Simulation summary

Within PBE, MnO2 (P42nm) is found to have an atomic volume of 9.5 Å³ per atom. Experimentally, MnO2 (P42/mnm) has a volume of 9.24 Å³/atom (diffraction).